Computed values

crystal & symmetry & functional & remark & result & measured \\
\hline
fcc Cs & - & HSE06 & - & unit cell dimension a 7.850 Å & - \\
AlAs & - & vdW-DF-cx & - & unit cell dimension a 5.684 Å & a = 5.661 Å (zincblende, 298 K) \\
Mn3Al2Si3O12 & Ia-3d & PBE+D3 & D3 may have made this false & unit cell dimension a 11.638 Å & a = 11.621 Å (garnet, 298 K, X-ray diffraction) \\
demicheleite-(I) (BiSI) & #62 & vdW-DF-cx & - & unit cell dimension a 8.432 Å; lattice parameter b 4.145 Å; length of lattice vector c 10.219 Å & a = 8.46, b = 4.14, c = 10.15 Å (diffraction, on the paper's own axes) \\